Computed values

According to r²SCAN, hexagonal SnCdTe2 (P-6m2) (under 4 GPa) has a density of states N(E) averaged over approximately EF ± 0.2 eV of 0.422 states/eV per atom.
At the HSE level, trigonal Cu2InGaO4 (P-3m1) (ε_biax = -2.4% in the (0001) plane) shows a calculated VBM–CBM gap of 1.73 eV.
According to PET-OMat-S+D3(BJ) (machine-learned potential), trigonal In5GaP6 (P3m1) (+0.75% axial strain in the [0001] direction) has a volume per atom of 24.8 Å³/atom.
According to PBE+D3(BJ), trigonal MoReS2Se2 (P3m1) has a volume per atom of 18.1 Å³/atom.
According to SevenNet-l3i5 (machine-learned potential), InCuO (Cmme) (remark: doubtful: it relaxed to a cell whose proportions differ from the given one's by over 8%) has a volume per atom of 17.6 Å³/atom.
According to r²SCAN, cubic NbP (F-43m) has a density of states N(E) averaged over approximately EF ± 0.2 eV of 1.053 states/eV per atom, a mean Fermi velocity ⟨vF⟩ of 3.100 10⁵ m/s and a relative energy E_rel (reference: I41md structure) of 934.3 meV per atom.
At the optB88-vdW level, CaCu5-type YCu5 (ε_biax = -1.5% in the (0001) plane) shows a calculated VBM–CBM gap of 0.00 eV.
According to PBE+U, monoclinic Mn2PI (Cm) (-3% axial strain in the [100] direction) has a net spin moment of 0.00 μB per atom.
At the GGA-PBEsol level, w-BN (P63mc) shows a calculated direct gap Eg,dir of 8.212 eV. Measurements on BN (hexagonal (h-BN), P63/mmc) find a smallest direct gap of 6.4 eV (film, 300 K, photocurrent spectroscopy).
According to PET-OMAD-S (machine-learned potential), monoclinic CoV2Se4 (C2/m) has a volume per atom of 16.0 Å³/atom.
At the PET-MAD-S 1.6 (machine-learned potential) level, tetragonal Li2BaSrH6 (P4/mmm) shows a compression modulus of 37 GPa.
According to PET-OMat-S (machine-learned potential), orthorhombic WMoRu5Ir (Amm2) has a compression modulus of 278 GPa.